DFT results

Calculations on Cd2MgSeTe2 (#8) with r²SCAN yield a conduction-band effective mass of 0.14 m₀.

With GGA-PBEsol, we obtain for gallium phosphide (#136) a mean atomic volume of 21 Å³ per atom. Experiment gives GaP (F-43m) a volume of 20.24 Å³/atom (diffraction).

Calculations on AlIn3N2PAs (#1) with PET-MAD-S 1.6 (machine-learned potential) yield a softest optical mode frequency at q = 0 (negative if unstable) of 83.69 cm⁻¹.

Calculations on ordered Mo0.75W0.25N (#187) (-1.6% uniaxial strain parallel to [11-20]) with GGA-PBEsol yield a softest optical mode frequency at q = 0 (negative if unstable) of 118.4 cm⁻¹.